Calculated properties

Within r2SCAN, Ga2GeO (I-42d) (remark: doubtful: the average over energy may be far from the value at the Fermi level itself, and can even change the other way) is found to have a mean density of states in a window of roughly ±0.2 eV centred on EF of 0.069 states/eV per atom.
HfZrSi2 (P4/mmm) (+2% uniaxial strain along [100]) was studied in r2SCAN, where its mean density of states in a window of roughly ±0.2 eV centred on EF equals 0.206 states/eV per atom, its mean Fermi velocity ⟨vF⟩ equals 4.182 10⁵ m/s, its E_strained − E_unstrained equals 2.073 meV/atom and its uniaxial stress (tension positive) equals 1.766 GPa.
Y4Ag2ZnGa (R-3m) was studied in HSEsol, where its mean density of states in a window of roughly ±0.2 eV centred on EF equals 0.511 states/eV per atom.
Within PBEsol, CrFeH (Pmma) (+1.5% biaxial strain in the (100) plane, other dimensions held) is found to have a mean density of states in a window of roughly ±0.2 eV centred on EF of 0.794 states/eV per atom, an E_strained − E_unstrained of 7.219 meV/atom and an average in-plane stress (tensile positive) of 9.729 GPa.
AlB2-type titanium diboride (+2.4% uniaxial strain along [11-20]) was studied in r2SCAN, where its mean density of states in a window of roughly ±0.2 eV centred on EF equals 0.129 states/eV per atom, its E_strained − E_unstrained equals 9.565 meV/atom and its uniaxial stress (tension positive) equals 14.80 GPa.
MgCuSTe (P4/mmm) was studied in HSE12s, where its mean density of states in a window of roughly ±0.2 eV centred on EF equals 0.314 states/eV per atom and its mean Fermi velocity ⟨vF⟩ equals 5.559 10⁵ m/s.
Within OFR2, Zr5Te4 (I4/m) (-0.8% biaxial strain in the (001) plane) is found to have a mean density of states in a window of roughly ±0.2 eV centred on EF of 0.603 states/eV per atom.
Within PBEsol, GaNi6Si (P4/mmm) is found to have a mean density of states in a window of roughly ±0.2 eV centred on EF of 0.955 states/eV per atom, a DOS spin polarization near EF of -21.96 % and a largest local magnetic moment (spin contribution) of 0.140 μB.
CrFe3 (Pm-3n) was studied in PBEsol (remark: doubtful), where its mean density of states in a window of roughly ±0.2 eV centred on EF equals 0.832 states/eV per atom, its DOS spin polarization near EF equals -34.02 %, its G_Hill equals 117.3 GPa, its modulus of elasticity (Hill average) equals 295.1 GPa, its elastic constant C11 equals 447.4 GPa and its elastic constant C12 equals 80.61 GPa.
ordered VS1.5Se0.5 (P3m1) (on the lattice of Cr2S3Se) was studied in LDA, where its mean density of states in a window of roughly ±0.2 eV centred on EF equals 0.975 states/eV per atom and its largest local magnetic moment (spin contribution) equals 0.000 μB.
MnPd5Si (P4/mmm) was studied in PBEsol, where its mean density of states in a window of roughly ±0.2 eV centred on EF equals 0.359 states/eV per atom, its DOS spin polarization near EF equals 21.45 %, its G_Hill equals 70.78 GPa, its modulus of elasticity (Hill average) equals 187.9 GPa, its elastic constant C11 equals 251.4 GPa and its elastic constant C12 equals 151.8 GPa.
VRe (P21/m) (+1.5% shear strain between [010] and [100]) was studied in r2SCAN, where its mean density of states in a window of roughly ±0.2 eV centred on EF equals 0.530 states/eV per atom, its mean Fermi velocity ⟨vF⟩ equals 5.548 10⁵ m/s, its E_strained − E_unstrained equals 1.521 meV/atom and its shear stress equals 2.296 GPa.
RhNiZnGa (F-43m) (+3.6% biaxial strain in the (110) plane) was studied in PBEsol, where its mean density of states in a window of roughly ±0.2 eV centred on EF equals 0.448 states/eV per atom, its mean Fermi velocity ⟨vF⟩ equals 4.988 10⁵ m/s, its E_strained − E_unstrained equals 23.22 meV/atom and its average in-plane stress (tensile positive) equals 7.813 GPa.
ordered InAs0.2Sb0.8 (Cmmm) was studied in PBEsol, where its mean density of states in a window of roughly ±0.2 eV centred on EF equals 0.465 states/eV per atom.
Nb5C4N (R-3m) (at 10 GPa) was studied in r2SCAN+SOC, where its mean density of states in a window of roughly ±0.2 eV centred on EF equals 0.358 states/eV per atom.
Within r2SCAN, Zr6N (P-31m) (-0.5% uniaxial strain along [11-20]) is found to have a mean density of states in a window of roughly ±0.2 eV centred on EF of 0.774 states/eV per atom, an E_strained − E_unstrained of 0.289 meV/atom and a uniaxial stress (tension positive) of -0.781 GPa.
Within SOGGA, Co4Ni5 (I4/mmm) is found to have a mean density of states in a window of roughly ±0.2 eV centred on EF of 1.001 states/eV per atom, a DOS spin polarization near EF of -68.44 % and a largest local magnetic moment (spin contribution) of 1.642 μB.
Within r2SCAN, CoNiAl6 (R3m) is found to have a mean density of states in a window of roughly ±0.2 eV centred on EF of 0.487 states/eV per atom, a DOS spin polarization near EF of -20.45 % and a largest local magnetic moment (spin contribution) of 1.676 μB.
Within HSE03, BaMg2Au2 (I4/mmm) (+1.5% uniaxial strain along [001]) is found to have a mean density of states in a window of roughly ±0.2 eV centred on EF of 0.395 states/eV per atom.
dicobalt boride (I4/mcm) (at 2.5 GPa) was studied in HSE06, where its mean density of states in a window of roughly ±0.2 eV centred on EF equals 0.197 states/eV per atom, its DOS spin polarization near EF equals -23.14 % and its largest local magnetic moment (spin contribution) equals 1.651 μB. Experimentally, Co2B (tetragonal CuAl2-type, I4/mcm) at ambient pressure has an ordered moment of 0.8 μB (for Co).
SrAg2Sn2 (P4/nmm) was studied in r2SCAN+rVV10+SOC (remark: doubtful), where its mean density of states in a window of roughly ±0.2 eV centred on EF equals 0.459 states/eV per atom.
Ag2Sn (Cmcm) was studied in PBEsol, where its mean density of states in a window of roughly ±0.2 eV centred on EF equals 0.333 states/eV per atom.
TiMnCoGa (F-43m) was studied in PBEsol+SOC, where its mean density of states in a window of roughly ±0.2 eV centred on EF equals 1.069 states/eV per atom, its largest local magnetic moment (spin contribution) equals 0.914 μB and its magnitude of the largest atomic orbital magnetic moment equals 0.046 μB.
W4IrPt3 (Fmm2) (+1.6% uniaxial strain along [010], other dimensions held) was studied in r2SCAN, where its mean density of states in a window of roughly ±0.2 eV centred on EF equals 0.523 states/eV per atom, its E_strained − E_unstrained equals 7.651 meV/atom and its uniaxial stress (tension positive) equals 9.878 GPa.
C11b Cr2Al (I4/mmm) (+2% uniaxial strain along [100]) was studied in PBEsol, where its mean density of states in a window of roughly ±0.2 eV centred on EF equals 0.858 states/eV per atom, its mean Fermi velocity ⟨vF⟩ equals 2.700 10⁵ m/s, its E_strained − E_unstrained equals 4.252 meV/atom and its uniaxial stress (tension positive) equals 5.498 GPa.
Within HSE06, Y3Ni2Ag3 (P-62m) (remark: doubtful: the average over energy may be far from the value at the Fermi level itself, and can even change the other way) is found to have a mean density of states in a window of roughly ±0.2 eV centred on EF of 0.544 states/eV per atom.
Within WC, rhodium metal (+2.4% uniaxial strain along [111]) is found to have a mean density of states in a window of roughly ±0.2 eV centred on EF of 1.370 states/eV per atom and a mean Fermi velocity ⟨vF⟩ of 5.843 10⁵ m/s.
Within PBEsol, AlB2-type NbB2 (P6/mmm) (+3% shear strain between [11-20] and [0001]) is found to have a mean density of states in a window of roughly ±0.2 eV centred on EF of 0.338 states/eV per atom, a mean Fermi velocity ⟨vF⟩ of 8.230 10⁵ m/s, an E_strained − E_unstrained of 6.209 meV/atom and a shear stress of 7.260 GPa.
TiAu4 (I4/m) was studied in optPBE-vdW (remark: doubtful: the average over energy may be far from the value at the Fermi level itself, and can even change the other way), where its mean density of states in a window of roughly ±0.2 eV centred on EF equals 0.775 states/eV per atom.
Hf2RuGe2 (P4/mbm) was studied in r2SCAN, where its mean density of states in a window of roughly ±0.2 eV centred on EF equals 0.289 states/eV per atom, its G_Hill equals 80.77 GPa, its modulus of elasticity (Hill average) equals 210.1 GPa, its elastic constant C11 equals 254.2 GPa, its elastic constant C12 equals 186.2 GPa and its elastic constant C13 equals 114.0 GPa.
LaCoZn (P-62m) (on the lattice of LaIrZn) was studied in PBEsol, where its mean density of states in a window of roughly ±0.2 eV centred on EF equals 0.746 states/eV per atom.
Sb2InSn (P4/mmm) was studied in LDA (remark: doubtful: the k-mesh, or the interpolation on it, may be too coarse), where its mean density of states in a window of roughly ±0.2 eV centred on EF equals 0.565 states/eV per atom and its mean Fermi velocity ⟨vF⟩ equals 7.991 10⁵ m/s.